Simulation summary

At the DFT (PBEsol) level, matlockite-type BaFCl (space group P4/nmm) shows an elastic constant C33 of 67.87 GPa, an elastic constant C44 of 20.29 GPa, a Poisson's ratio from the Hill-averaged bulk and shear moduli of 0.312, a longitudinal acoustic velocity (polycrystalline average) of 4.017 km s⁻¹, a v_t (polycrystal) of 2.099 km s⁻¹ and a Debye temperature (elastic) of 246.7 K. When it is measured, the C33 is 65.6 GPa (sound velocities) and the C44 is 20.4 GPa (sound velocities).
At the DFT (PBEsol) level, Fe3Co10Pt (space group P3m1, trigonal) shows a D(E) averaged from about 0.4 eV below to about 0.4 eV above E_F of 1.177 states/eV per atom, a spin polarization near the Fermi level of -38.56 % and a largest local spin magnetic moment μ_spin of 2.354 μB.
At the DFT (PBEsol) level, ScInO3 (space group R3c, rhombohedral) shows a cell volume per atom of 12.1 A^3/atom.
According to DFT-LDA, ZnGaPS (space group R3m, rhombohedral) (-1.5% biaxial strain in the (0001) plane, other dimensions held) has an energy difference ΔE with respect to the unstrained lattice of 6.311 meV/atom and a ⟨σ_∥⟩ (tension positive) of -3.487 GPa.
At the PET-MAD-S 1.6 (machine-learned potential) level, Sr4CuCoN4 (space group C2/m, monoclinic) (+1% biaxial strain in the (001) plane, other dimensions held) shows an energy difference ΔE with respect to the unstrained lattice of 1.936 meV/atom and a ⟨σ_∥⟩ (tension positive) of 1.667 GPa.
At the DFT (r2SCAN) level, Na2TiWO6 (space group P4/mmm, tetragonal) shows an enthalpy of formation of -2.59 eV atom⁻¹.
At the DFT (r2SCAN) level, a two-dimensional (2D) nanosheet of ordered SnS1.5Se0.5 (on the lattice of W2S3Se) shows a D(E) averaged from about 0.2 eV below to about 0.2 eV above E_F of 0.178 states/eV per atom.
According to DFT (PBEsol), Mg2TlAlBr8 (space group Cmmm, orthorhombic) has a hole effective mass (harmonic mean over directions) of 0.509 m₀.
At the DFT-LDA level, mitrofanovite Pt3Te4 (+0.8% biaxial strain in the (0001) plane) shows a D(E) averaged from about 0.2 eV below to about 0.2 eV above E_F of 0.336 states/eV per atom, an energy difference ΔE with respect to the unstrained lattice of 1.432 meV/atom and a ⟨σ_∥⟩ (tension positive) of 1.286 GPa.
According to DFT (r2SCAN), ordered Mg0.4Zn0.6O (space group Imm2, orthorhombic) (-3% biaxial strain in the (010) plane) has an average electron effective mass of 0.29 m₀.
According to DFT (PBEsol), MgZn2O3 (space group P-3m1) (+1.5% biaxial strain in the (0001) plane) has a cell volume per atom of 9.8 A^3/atom.
At the rSCAN level, Zn2GeTe3 (space group P3m1, trigonal) shows a computed direct band gap of 1.306 eV.
According to MACE-MPA-0 (machine-learned potential), AlNb4VN6 (space group P3m1, trigonal) (remark: without LO-TO splitting) has a highest-frequency Γ mode without LO–TO splitting of 682 1/cm.
According to PET-OMAD-S (machine-learned potential), TaNbW2Se8 (space group Pm, monoclinic) has a softest optical mode frequency at q = 0 (negative if unstable) of 63.41 1/cm.
At the DFT (PBEsol) level, B2 AuZn shows a D(E) averaged from about 0.2 eV below to about 0.2 eV above E_F of 0.237 states/eV per atom, an average band velocity magnitude at E_F of 14.55 10⁵ m/s, a polarization-averaged intraband plasma energy of 9.497 eV and a directionally averaged resistivity–mean free path product of 8.155 10⁻¹⁶ Ω m².
At the LAK level, Ni3Fe5 (space group Cmm2, orthorhombic) (at 12 GPa) shows a net spin moment of 1.93 Bohr magnetons per atom. Experiment gives Fe0.625Ni0.375 (alloy) at ambient pressure a saturation moment per atom of 1.914 μB (2 K, mean moment, mainly fcc).
According to optB88-vdW, ordered Hf0.5Ti0.5Cl4 (space group P2, monoclinic) (-1.5% uniaxial strain along [001]) has a cell volume per atom of 25.5 A^3/atom.
According to DFT (PBE), YScGa4N6 (space group Cm, monoclinic) (+2.4% biaxial strain in the (001) plane) has a computed E_gap of 2.24 eV.
At the DFT (r2SCAN) level, In3NP2 (space group Pm, monoclinic) (-1.6% biaxial strain in the (001) plane) shows an ε_⊥ (normal to the (001) plane) of 0.956 %.
At the DFT (PBEsol) level, CdPbTe2 (space group R3m) shows a mass density of 6.018 g/cm^3, an avg. NN distance r_NN of 2.884 Å, an a-axis length of 4.601 Å, a cell parameter along the c axis of 25.95 Å and a ⟨d⟩ from the Pb site to its 4 NNs of 3.134 Å.
At the DFT (PBE) level, rhombohedral BiFeO3 (-4.5% biaxial strain in the (0001) plane) (remark: not the ground state) shows an a-axis length of 5.319 Å, a cell parameter along the c axis of 14.30 Å, a mass density of 8.893 g/cm^3, an avg. NN distance r_NN of 2.025 Å, a min. Bi–1NN distance of 2.367 Å and a first-shell Bi bond distance (max.) of 2.434 Å. Measurements on unstrained BiFeO3 (R3c) find a density of 8.31 g/cm³ (polycrystal, pycnometer). Measurements on unstrained BiFeO3 (rhombohedrally distorted perovskite R3c) find a = 5.58, c = 13.9 Å.
At the AM05 level, HfZrTiN3 (space group P3m1, trigonal) (+1.5% biaxial strain in the (0001) plane) shows a computed E_gap of 0.00 eV.
According to LAK, Ba2ZrTiO6 (space group Pmm2, orthorhombic) (-0.75% uniaxial strain along [001]) (remark: doubtful) has a hole effective mass (harmonic mean over directions) of 1.354 m₀.
According to PET-OMAD-S (machine-learned potential), wurtzite InAs (space group P63mc) (+1% uniaxial strain along [1-100]) has a cell volume per atom of 28.4 A^3/atom. In the lab, unstrained InAs (F-43m) shows a volume of 27.79 Å³/atom (diffraction).